Calculated properties

crystal  symmetry  system  observed  functional  remark  result
Mo2GaC  R3m  -  -  DFT-PBEsol  -  a-axis lattice constant 3.005 Å; lattice constant c 19.83 Å
ordered Sr0.5Ca0.5Pd2In  P-6m2  V_Pd× (11-fold site), 32-atom simulation cell, with respect to the elemental phases  -  hybrid DFT (HSE06)  doubtful: it includes the strain energy of another functional's geometry  ΔE_f 1.42 eV
CsLiHgF6  P312  -  -  PET-MAD-S 1.6 (machine-learned potential)  without LO-TO splitting  highest Γ-point phonon frequency 463 cm^-1
Hf2TiS5Se  Cm  2D sheet, 2 layers thick  -  SCAN+rVV10  -  energy of cleavage 0.29 J m-2
Pt8Al  I4/mmm  -  -  HSEsol  -  computed electronic band gap 0.00 eV
Pd5Zn2Si  Pbam  -  -  hybrid DFT (HSE06)  -  computed electronic band gap 0.00 eV
Ca3AlO  Pm-3m  -  -  DFT (r2SCAN)  -  enthalpy of formation -1.40 eV atom⁻¹
CuSn2  Fm-3m  -  -  OFR2  -  computed electronic band gap 0.00 eV
RhCu2Al3  P4/mmm  Pb_Al (next to 6 Al, 4 Cu and 4 Rh), 1 in every 12 substituted  -  hybrid DFT (HSE06)  -  DOS near E_F (about ±0.4 eV) 0.287 states/eV per atom
MgCd2ZnTe4  Pm  Al substituting for Zn, 1 in 4  -  DFT-PBEsol  doubtful  ΔE_sub 0.86 eV
TlHgCl3  Pnma  -  band gap 2.74 eV (single crystal, 292 K, optical absorption edge)  DFT (LDA)  -  computed minimum direct energy gap 2.514 eV
Sc3Cu4Si4  C2/m  V_Cu×, 33-atom simulation cell, with respect to the elemental phases  -  DFT (LDA)  doubtful: it includes the strain energy of another functional's geometry  ΔE_f 1.63 eV
BiSF  Pnma  -  -  r²SCAN+D3(BJ)  doubtful  hole effective mass (harmonic mean over directions) 0.626 m_0
Pt2AuCu (11-20)  P63/mmc  5.5 Å slab  -  DFT (r2SCAN)  -  computed electronic band gap 0.00 eV
Cu3PSe4  Pmn21  Hg substituting for Cu (site 1 of 2), 16.7% Hg  -  GAM  -  computed E_LUMO − E_HOMO 0.000 eV
Ag2SiS3  Cmc21  -  -  DFT (r2SCAN)  -  computed electronic band gap 1.68 eV